Calculated properties

## Ag2Sr2SeTeF2 [Cm]
PBEsol results
remark: doubtful
average ε∞: 6.294
zero-frequency electronic refractive index (directional average): 2.509

## NaZrPO5 [C2/c]
r2SCAN results
remark: doubtful
mh* (harmonic average over directions): 0.863 m0

## Co2Au2In3Sb3 [P3m1]
optPBE-vdW results
E_f: -0.04 eV per atom

## ordered Mg0.8Zn0.2Se [R-3m], constrained to the Cd4ZnSe5 lattice
r2SCAN results
mean nearest-neighbor separation: 2.802 Å
average nearest-neighbor distance at the 6-coordinate Mg site: 2.821 Å

## FeCe2Ge4 [Amm2], uniaxial [100] strain of +2%
rMS-RPBEl results
N(E) within ~0.2 eV of EF: 1.169 states/eV per atom
spin polarisation of the electronic states near the Fermi level: 19.04 %
highest spin moment of any atom: 1.400 μ_B

## PdCuSn4 [P4/mmm], on the lattice of PdAgSn4
HSE06 results
calculated bandgap: 0.00 eV

## carbon dioxide (CO2) [C2/m]
r2SCAN results
V/N: 10.1 Å³/atom
experimental value: CO2 (Pa-3): volume 14.82 Å³/atom (150 K, diffraction)

## W3Ta5N6 [C2/m]
r2SCAN results
V/N: 11.4 Å³/atom

## VZrHfS6 [Cm], alternating spin-up and spin-down (110) planes
HSE06+D3(BJ) results
highest spin moment of any atom: 1.038 μ_B

## Ni5PtPd2 [Cmmm]
BEEF-vdW results
N(E) within ~0.2 eV of EF: 1.580 states/eV per atom
spin polarisation of the electronic states near the Fermi level: -76.20 %
highest spin moment of any atom: 0.771 μ_B

## Cd3BeS2Te2 [R3m]
r2SCAN results
elastic constant C13: 35.42 GPa
elastic constant C33: 101.8 GPa
elastic constant C44: 13.98 GPa
νH: 0.343
polycrystalline longitudinal sound velocity: 3.874 km s⁻¹
shear sound speed (polycrystalline): 1.894 km s⁻¹

## NbTiSc2Ge2 [P-4m2]
PET-OMAD-S (machine-learned potential) results
remark: without LO-TO splitting
maximum zone-center phonon frequency (no LO-TO splitting): 282 cm-1